First-principles data

## Ta3AlC4 in Cmmm
GGA-PBE results
remark: without LO-TO splitting
highest zone-center phonon: 749 cm-1

## Si₂CGe in P3m1, #156, +3% equibiaxial strain in (0001)
GGA-PBE results
calculated band gap: 0.00 eV

## L21 ScCu₂In
GGA-PBE results
density of states within about 0.2 eV of the Fermi level: 0.384 states/eV per atom
mean Fermi velocity: 6.076 10⁵ m/s
shear modulus (Hill average): 44.77 GPa
Young's modulus (Hill average): 116.3 GPa
elastic constant C11: 126.9 GPa
elastic constant C12: 80.97 GPa

## fluorite TiO₂ in Fm-3m, #225
GGA-PBEsol results
shear modulus (Hill average): 87.52 GPa
Young's modulus (Hill average): 237.3 GPa
energy relative to the P3121 structure: 131.0 meV/atom
Poisson's ratio (Hill average): 0.355
lab value: TiO2 (P42/mnm): shear modulus = 111.6 GPa (Hill average of measured elastic constants), Poisson's ratio = 0.28 (296 K, purity 99.6%, sample density 4.01 g/cm3); TiO2 (phase not stated): Young's modulus = 283 GPa (298 K, isotropic average from single-crystal elastic constants)

## HgPbSTe in R3m, #160
MACE-MPA-0 (machine-learned potential) results
remark: doubtful: it relaxed to a cell whose proportions differ from the given one's by over 8%
shear modulus (Hill average): 3.94 GPa
Young's modulus (Hill average): 10.93 GPa
elastic constant C11: 50.20 GPa
elastic constant C12: 44.27 GPa
elastic constant C13: 14.86 GPa
elastic constant C33: 6.57 GPa

## TaCu in P4/nmm, #129
LDA results
remark: doubtful: it includes the strain energy of another functional's geometry
formation energy: 0.16 eV/atom

## WMo₂ in P-3m1, #164, +3.6% biaxial strain in (0001), no Poisson relaxation
GGA-PBEsol results
lowest optical phonon at the zone centre (negative if imaginary): 157.9 cm⁻¹

## Cd3HgTe4 in P3m1
PET-OMAD-S+D3(BJ) (machine-learned potential) results
volume: 33.1 Å³/atom